Calculated properties

CuAgAl2Se2Te2 (#1) by r²SCAN => V/N 25.9 Å³ per atom
IrAsO4 (#109) by rMS-RPBEl => V/N 10.7 Å³ per atom
ordered LiTlS0.5Te1.5 (#5) by HSEsol => V/N 30.0 Å³ per atom
HgGaTeI (P3m1) by HSE06+D3 => V/N 33.9 Å³ per atom
hafnium palladium antimonide (Hf2PdSb3) (#115) by LDA => V/N 21.0 Å³ per atom
Co3AsTe4 (#121) by PET-OMat-S (machine-learned potential) => V/N 24.9 Å³ per atom
Ga4Al2N3P3 (#21) by r²SCAN => V/N 15.2 Å³ per atom
Nb5Ga (P2/m), +1.5% uniaxial strain along [100] by HSE06 => V/N 17.4 Å³ per atom
Hf2RuNi intermetallic (#123) by PBEsol => V/N 16.1 Å³ per atom
MoCo3 intermetallic (#221) by LAK (remark: doubtful) => V/N 13.3 Å³ per atom; vs experiment: MoCo3 (P63/mmc): volume = 11.69 Å³/atom (diffraction)
strontium calcium gold antimonide (SrCaAuSb) (#216), -0.75% uniaxial deformation along [100] by r2SCAN+rVV10 => V/N 28.0 Å³ per atom
Sc2PbSnO6 (R3) by SG4 => V/N 13.0 Å³ per atom
BaCdW2O8 (I-4m2) by r²SCAN => V/N 16.9 Å³ per atom
ordered Sn0.5Ge1.5Pb3 (#119) by HISS => V/N 34.2 Å³ per atom
CrB-type YSi, -1.6% uniaxial deformation along [100] by OFR2 => V/N 21.1 Å³ per atom
ordered Mg0.5Zn0.5S0.5Se0.5 (#186), at p = 4 GPa by PBEsol => V/N 21.3 Å³ per atom
ordered ScSb0.5P0.5 (#194) by rSCAN => V/N 22.0 Å³ per atom
hafnium titanium oxide (Hf2Ti2O) (#123), +2% uniaxial deformation along [110] by PBEsol+U => V/N 16.4 Å³ per atom
tantalum vanadium carbide (Ta2VC3) (#164) by HSE06 => V/N 10.3 Å³ per atom
CsRb2NbSe3Te (#8) by r²SCAN => V/N 40.1 Å³ per atom
Fe5Pt intermetallic (#65) by PET-OMat-S (machine-learned potential) => V/N 12.6 Å³ per atom
BaCdAl (I4/mmm) by PBEsol => V/N 29.6 Å³ per atom
ScSb2Se2S2Br (#12) by rVV10 => V/N 25.8 Å³ per atom
ordered Ta0.5Nb0.5PtPd4 (#12) by HSE06 => V/N 15.2 Å³ per atom